Computed values

formula, space group, system, method, bulk elastic modulus [GPa], experiment
YIn4N5, I4/mmm, -, PBEsol, 172, -
TiInN2, P4/mmm, -, r²SCAN, 222, -
PdPtNi2, Pmm2, -, SevenNet-0 (machine-learned potential), 211, -
GaAlAs2, P-4m2, with the lattice vectors of GaAlP2, PET-OMAD-S+D3(BJ) (machine-learned potential), 120, -
Ge2Si, C2/m, -, PBEsol, 77, -
ReSTe, P63mc, -, r2SCAN+D3(BJ)-ATM+SOC, 40, -
B2 CoAl, -, -, r²SCAN, 199, bulk modulus 162 GPa
ZnTaO3, Pm-3m, -, PBE, 200, -